First-principles data

Q: What does r2SCAN+D3(BJ) give for MgSe (space group P42/mnm) (+1.6% biaxial strain in the (100) plane, other dimensions held)?
A: The static k value is 6.6.

Task: estimate the GGA-PBEsol result for SrLiAs (space group P-6m2, #187) (remark: doubtful).
Answer: static k value 20.8

Task: estimate the r²SCAN result for B2S3 (space group Cmc21) (-0.5% uniaxial strain along [100]).
Answer: static k value 7.9

Q: What does r²SCAN give for Rb2NaInF6 (space group I4/m) (+1.2% biaxial strain in the (110) plane) (remark: doubtful)?
A: The static k value is 7.9.

Task: estimate the GGA-PBEsol result for CdAlGaSe3Te (space group P1, #1) (-1.5% biaxial strain in the (100) plane).
Answer: static k value 10.6

Task: estimate the GGA-PBEsol result for B2PAs (space group I-42d, #122) (remark: doubtful).
Answer: static k value 9.8

Task: estimate the r2SCAN+D3(BJ)-ATM result for CsRbLi2Zn2O4 (space group C222) (+2% uniaxial strain along [001], other dimensions held).
Answer: static k value 13.2

Q: What does GGA-PBEsol give for magnesium boron nitride (space group P63/m, #176)?
A: The static k value is 12.3.

Q: What does GGA-PBEsol give for AgBSe2 (space group Cc, #9) (at 4 GPa) (remark: doubtful)?
A: The static k value is 13.2.

In the lab, CaAl4O7 (C2/c) shows a static permittivity of 8.45 (powder, microwave dielectric measurement).
Q: What does r²SCAN give for calcium dialuminate (space group C2/c, #15)?
A: The static k value is 8.7.

Q: What does r²SCAN give for HfTiSn2C4 (space group P3m1, #156) (-3% biaxial strain in the (11-20) plane)?
A: The static k value is 16.9.

Q: What does GGA-PBEsol give for Rb2CaZnF6 (space group Fm-3m)?
A: The static k value is 9.3.

Q: What does GGA-PBEsol give for K2CdSnS4 (space group C2, #5) (+0.8% uniaxial strain along [010])?
A: The static k value is 9.4.

Q: What does r²SCAN give for CsCuS (space group Cmcm, #63)?
A: The static k value is 7.2.

Task: estimate the GGA-PBEsol result for La4N2S3 (space group C2/c).
Answer: static k value 21.1

Q: What does GGA-PBEsol give for In2AlGa3P6 (space group P1, #1)?
A: The static k value is 12.9.

Q: What does GGA-PBEsol give for CaPbSeO6 (space group P312, #149)?
A: The static k value is 13.4.

Task: estimate the GGA-PBEsol result for Mg2SnPbS2Se2 (space group Cm) (remark: doubtful).
Answer: static k value 49.5

Task: estimate the r2SCAN+D3(BJ) result for BaB2GeO6 (space group R-3) (-1.5% uniaxial strain along [0001]).
Answer: static k value 9.7

Task: estimate the r²SCAN result for PdPbF6 (space group R-3) (+1% biaxial strain in the (0001) plane).
Answer: static k value 10.1

Task: estimate the r²SCAN result for Hf2GeN4 (space group I-42d, #122) (+2.4% uniaxial strain along [001], other dimensions held).
Answer: static k value 26.9

Q: What does r²SCAN give for CsH2N (space group Cm, #8)?
A: The static k value is 16.1.

Task: estimate the r²SCAN result for thortveitite (scandium disilicate) (+3% biaxial strain in the (100) plane).
Answer: static k value 10.4

Task: estimate the r2SCAN+D4 result for CuInSiS4 (space group I-4, #82).
Answer: static k value 9.0